First-principles data

crystal & space group & system & measured & theory & remark & result \\
\hline
PbCu$_{3}$InS$_{4}$ & Ama2 & - & - & DFT (r2SCAN) & - & calculated smallest direct gap 1.079 eV \\
TlAlPo$_{2}$ & I4/mcm & +4.5% equibiaxial strain in (001) & - & M11-L & - & onset of strong absorption (10 per μm) 2.097 eV; reflectance at 589 nm 33.27 %; refractive index at 589 nm 3.660; extinction coefficient at 589 nm 0.473; refractive index at 193 nm 1.255; extinction coefficient at 193 nm 2.082 \\
PbSrPBr & R3m & - & - & SCAN & doubtful: it includes the strain energy of another functional's geometry & energy of formation -1.30 eV/atom \\
SrBiFeZrO$_{6}$ & R3 & - & - & DFT (r2SCAN) & not the ground state & elastic constant C44 60.02 GPa; largest spin moment on one atom 4.068 μB; Poisson's ratio (Hill average) 0.289; longitudinal speed of sound in a polycrystal 5.581 km/s; transverse speed of sound in a polycrystal 3.038 km/s; elastic Debye temperature 425.7 K \\
C$_{20}$H$_{10}$Cl$_{8}$O$_{4}$ & P-1 & - & - & rVV10 & doubtful & mean electron mass 2.29 m_e \\
ZrTiPd$_{2}$ & P4/mmm & - & - & LAK & - & volume 17.9 Å³/atom \\
LuInTe$_{3}$ & Cmc2$_{1}$ & - & - & r2SCAN+D3(BJ) & - & volume 35.0 Å³/atom \\
α-Zn$_{3}$P$_{2}$ & P4$_{2}$/nmc & uniaxial [001] strain of -2.4% & - & DFT (r2SCAN) & - & hole mass (harmonic mean over directions) 0.240 m_e; energy relative to the unstrained cell 2.709 meV/atom; uniaxial stress, positive in tension -1.866 GPa \\
CuPt$_{2}$AgAl$_{4}$ & Pmmm & - & - & DFT-PBEsol & - & density of states within about 0.2 eV of the Fermi level 0.263 states/eV per atom \\
HfZrV$_{2}$S$_{4}$Se$_{4}$ & C2/m & - & - & rev-vdW-DF2 & - & volume 21.0 Å³/atom \\
HgMg$_{2}$S$_{2}$Se & R3m & - & - & PET-OMAD-S+D3(BJ) (machine-learned potential) & - & elastic constant C44 14.23 GPa; Poisson's ratio (Hill average) 0.383; longitudinal speed of sound in a polycrystal 4.072 km/s; transverse speed of sound in a polycrystal 1.773 km/s; elastic Debye temperature 207.3 K \\
LuS$_{2}$ & P2$_{1}$/c & - & - & PET-OMat-S (machine-learned potential) & - & volume 19.0 Å³/atom \\
Ta$_{3}$CoNi$_{2}$Si$_{3}$ & P3m1 & - & - & SG4 & doubtful: the average over energy may be far from the value at the Fermi level itself, and can even change the other way & density of states within about 0.2 eV of the Fermi level 0.553 states/eV per atom \\
Ba4ZrTaRu2O12 & R-3m & +1% biaxial strain in the (0001) plane, other dimensions held & - & DFT (r2SCAN) & - & density of states within about 0.4 eV of the Fermi level 0.226 states/eV per atom; spin polarisation near the Fermi level -99.22 %; largest spin moment on one atom 0.958 μB; energy relative to the unstrained cell 2.609 meV/atom; mean in-plane stress, positive in tension 2.822 GPa \\
WO$_{3}$ & P-42$_{1}$m & uniaxial [001] strain of -1.6% & unstrained WO3 (P21/c): volume 13.22 Å³/atom (diffraction) & PET-OMat-S (machine-learned potential) & doubtful & volume 14.2 Å³/atom \\
La$_{4}$PtO$_{8}$ & Cmmm & - & - & DFT (r2SCAN) & doubtful & hole mass (harmonic mean over directions) 9.234 m_e \\
NbNiSi & P4/nmm & - & - & SevenNet-0 (machine-learned potential) & - & volume 13.8 Å³/atom \\
HfZr$_{7}$B$_{4}$N$_{4}$ & Cm & - & - & PET-OMat-S (machine-learned potential) & - & lowest optical phonon at the zone centre (negative if imaginary) 115.9 cm⁻¹ \\
CaSO & Imm2 & - & - & MACE-MPA-0 (machine-learned potential) & doubtful: it relaxed to a cell whose proportions differ from the given one's by over 8% & lowest optical phonon at the zone centre (negative if imaginary) -37.53 cm⁻¹ \\
FeCo$_{2}$Sn & P4/mmm & - & - & rMS-RPBEl & - & density of states within about 0.2 eV of the Fermi level 0.399 states/eV per atom; mean Fermi velocity 4.667 10⁵ m/s; spin polarisation near the Fermi level -8.33 %; largest spin moment on one atom 2.959 μB \\
NpCo$_{2}$Si$_{2}$ & I4/mmm & - & - & r2SCAN+SOC & not the ground state & net moment 0.74 μB/atom \\
LaZn$_{2}$GeO & Cmcm & - & - & vdW-DF-cx & - & calculated band gap 0.00 eV \\
GdPt3Ge & P4mm & on the lattice of ScPt3Ge & - & hybrid DFT (HSE06) & - & calculated band gap 0.00 eV \\
Ti2Cu2GeSiSb2 & P-4m2 & on the lattice of Zr2Cu2GeSiSb2 & - & WC & - & calculated band gap 0.00 eV \\